First-principles data

Within r2SCAN+D3(BJ)-ATM, Pd3In [Pm-3m] is found to have a density of states within about 0.2 eV of the Fermi energy of 0.731 states/eV per atom, a directionally averaged bare plasma frequency of 5.447 eV and a (ρλ)_avg over directions of 9.907 10⁻¹⁶ Ω m².
KTiF2Cl2 [#123] was studied in DFT-PBEsol, where its atomic volume equals 21 A^3/atom.
Zr2Ag3 [P4/nmm] was studied in vdW-DF-cx (remark: doubtful: it includes the strain energy of another functional's geometry), where its E_f equals -0.1 eV per atom.
Within OFR2, BaMgSi3 [#119] is found to have an E_f of -0.2 eV per atom.
Within HSEsol, RhPd2Sn [#123] (on the lattice of RhNi2Sn) (remark: without LO-TO splitting) is found to have an ω_max(Γ) of 306 cm⁻¹.
Within DFT-PBEsol, K3Na3H4F2 [Cm] is found to have a static dielectric constant of 16.
V2RhC [#160] was studied in DFT-PBEsol, where its lowest Γ-point phonon frequency excluding acoustic modes (imaginary reported as negative) equals 101.2 cm⁻¹, its basal-plane resistivity due to electron-phonon scattering at 300 K equals 18.94 micro-ohm cm, its phonon-limited electrical resistivity ρ_c at 300 K equals 49.73 micro-ohm cm, its λ equals 0.412 and its electron mean free path at 300 K equals 4.990 nm.
Ni2Cu2Al [#139] was studied in PET-OMat-S (machine-learned potential), where its lowest Γ-point phonon frequency excluding acoustic modes (imaginary reported as negative) equals 153.5 cm⁻¹.
Within LDA (VWN), HfZrNi4B4 [#65] (+3.6% shear strain between [001] and [010]) is found to have a density of states within about 0.2 eV of the Fermi energy of 0.545 states/eV per atom.
Within DFT-PBEsol, HfRhIrSn [#216] is found to have a lowest Γ-point phonon frequency excluding acoustic modes (imaginary reported as negative) of 59.62 cm⁻¹.
CrGa [#198] was studied in PET-OMat-S (machine-learned potential) (remark: not the ground state; without LO-TO splitting), where its ω_max(Γ) equals 278 cm⁻¹.
Ta3VRh4 [#139] was studied in DFT (LDA), where its density of states within about 0.4 eV of the Fermi energy equals 0.912 states/eV per atom.
yttrium orthoborate [#11] (on the lattice of LaBO3) was studied in r2SCANh, where its computed band gap equals 5.6 eV.
Sr4TeSe3 [#47] was studied in DFT-PBEsol, where its lowest Γ-point phonon frequency excluding acoustic modes (imaginary reported as negative) equals 57.47 cm⁻¹, its mean high-frequency relative permittivity equals 5.630 and its n_avg (long-wavelength limit, mean over directions) equals 2.373.
CaLaZr2O6 [R32] was studied in DFT-HSE06, where its computed band gap equals 0.0 eV.
AlB2N3 [#156] (at 10 GPa) was studied in DFT (LDA), where its atomic volume equals 7 A^3/atom.
Within N12, Ga4Te2SeS [R3m] is found to have a conduction-band effective mass of 0.16 m₀.
RuPd5 [#189] was studied in DFT-HSE06 (remark: without LO-TO splitting), where its ω_max(Γ) equals 203 cm⁻¹.
Ge2Bi2S5 [#164] was studied in r2SCAN+rVV10 (remark: without LO-TO splitting), where its ω_max(Γ) equals 281 cm⁻¹.
Within SevenNet-0 (machine-learned potential), Ga3AlN2Sb2 [#156] is found to have an atomic volume of 18 A^3/atom.
Within DFT-r2SCAN, In2CuGa3O6 [#12] (+3% biaxial strain in the (001) plane) is found to have a longest O bond length in the first coordination shell of 2.231 angstrom and a (001) out-of-plane strain of -1.119 %.
ZrRu3B [Pm-3m] was studied in DFT-HSE06, where its E_f equals -0.6 eV per atom.
Within DFT-PBEsol, Cu2TlAlS4 [#121] is found to have an E_f of -0.5 eV per atom.
Hf2ZrN2 [#166] was studied in PET-MAD-S 1.6 (machine-learned potential), where its K_0 equals 181 GPa.
Ba2Sc2O5 [P4/mmm] was studied in SevenNet-l3i5 (machine-learned potential), where its E_f equals -3.1 eV per atom.
Within DFT-HSE06, AlB3N4 [P-4m2] (-1.5% uniaxial strain along [110]) is found to have a computed band gap of 4.6 eV.
Within DFT-r2SCAN, iridium monosilicide [#129] is found to have an atomic volume of 14 A^3/atom. Experimentally, IrSi (Pnma) has a volume of 13.99 Å³/atom (diffraction).
Within DFT-PBEsol, Mg2Hg3Se3Te2 [#160] (+3% biaxial strain in the (0001) plane) is found to have a lowest Γ-point phonon frequency excluding acoustic modes (imaginary reported as negative) of 17.12 cm⁻¹.
Within DFT-r2SCAN, RbReCl6 [#148] (+1% biaxial strain in the (10-10) plane) is found to have a magnetic moment of 0.2 μB per atom.
Within DFT-HSE06, K2TlCl3 [Immm] is found to have a computed lowest direct band-gap energy E_dir of 4.950 eV.
Within PBEsol+D3, tetragonal rutile tin(IV) oxide (-2% biaxial strain in the (110) plane) is found to have a computed band gap of 1.4 eV. Experimentally, SnO2 (P42/mnm) has a band gap of 3.6 eV (n-type).
RbSi2N2I3 [#59] was studied in DFT-r2SCAN (remark: doubtful: it includes the strain energy of another functional's geometry), where its E_f equals -0.3 eV per atom.